compound & symmetry & system & method & remark & result & measured \\
\hline
ZrSi5C5Sn & #8 & - & DFT (PBEsol) & - & electronic density of states near the Fermi level (within about 0.4 eV) 0.228 states/eV per atom & - \\
TiMo2C3 & #187 & - & r2SCAN meta-GGA & - & electronic density of states near the Fermi level (within about 0.4 eV) 0.404 states/eV per atom & - \\
ZrTa3Si8 & #38 & - & DFT (PBE) & - & electronic density of states near the Fermi level (within about 0.4 eV) 0.422 states/eV per atom & - \\
IrPt4Al7 & P2/m & at 16 GPa & DFT (PBE) & - & electronic density of states near the Fermi level (within about 0.4 eV) 0.310 states/eV per atom & - \\
Bi2Sr2CaCu2O8 & #139 & under 4.5 GPa pressure & optB88-vdW & doubtful & electronic density of states near the Fermi level (within about 0.4 eV) 0.163 states/eV per atom & - \\
RuCoNi2Si8 & #8 & +5.4% shear deformation between [100] and [010] & DFT (PBE) & - & electronic density of states near the Fermi level (within about 0.4 eV) 0.292 states/eV per atom; strain energy per atom 5.322 meV atom⁻¹; τ_shear 2.338 GPa & - \\
Sn2TaGeO8 & #25 & - & DFT (PBE) & doubtful: the average over energy may be far from the value at the Fermi level itself, and can even change the other way & electronic density of states near the Fermi level (within about 0.4 eV) 0.163 states/eV per atom & - \\
ZrNb3C2N2 & #156 & - & DFT (PBEsol) & - & electronic density of states near the Fermi level (within about 0.4 eV) 0.365 states/eV per atom & - \\
Hf2CN & #6 & +3.6% shear deformation between [001] and [100] & DFT (PBE) & - & electronic density of states near the Fermi level (within about 0.4 eV) 0.226 states/eV per atom; strain energy per atom 9.330 meV atom⁻¹; τ_shear 6.766 GPa & - \\
ordered Zr0.25Ti0.75Si2 & #8 & - & r2SCAN meta-GGA & - & electronic density of states near the Fermi level (within about 0.4 eV) 0.251 states/eV per atom & - \\
Mo6TlSe8 & #148 & - & GFN1-xTB (tight binding) & - & electronic density of states near the Fermi level (within about 0.4 eV) 0.840 states/eV per atom & - \\
SbB5P6 & #38 & - & rev-vdW-DF2 & - & electronic density of states near the Fermi level (within about 0.4 eV) 0.282 states/eV per atom & - \\
ZrFe6Ge6 & #191 & ferromagnetic & DFT-LDA & - & electronic density of states near the Fermi level (within about 0.4 eV) 0.982 states/eV per atom; electron spin polarization in an energy window around E_F -27.03 %; maximum spin magnetic moment on a single atom 1.720 Bohr magnetons & ZrFe6Ge6 (P6/mmm): ordered moment 1.96 μB (for Fe, 2 K, powder neutron diffraction) \\
Hf5ZrN6 & #187 & (11-20)-plane biaxial strain: -3.6%, cell clamped out of plane & RPBE & - & electronic density of states near the Fermi level (within about 0.4 eV) 0.210 states/eV per atom & - \\
Hf2Mo5N7 & #12 & - & DFT (PBE) & - & electronic density of states near the Fermi level (within about 0.4 eV) 0.487 states/eV per atom; arithmetic mean of the Voigt and Reuss shear moduli 98.16 GPa; aggregate Young's modulus Y (VRH) 258.6 GPa & - \\
LuAu3Al7 & #167 & +1% strain along [11-20], no Poisson relaxation & r2SCAN meta-GGA & - & electronic density of states near the Fermi level (within about 0.4 eV) 0.180 states/eV per atom; strain energy per atom 0.975 meV atom⁻¹; σ_uniaxial (tensile > 0) 1.751 GPa & - \\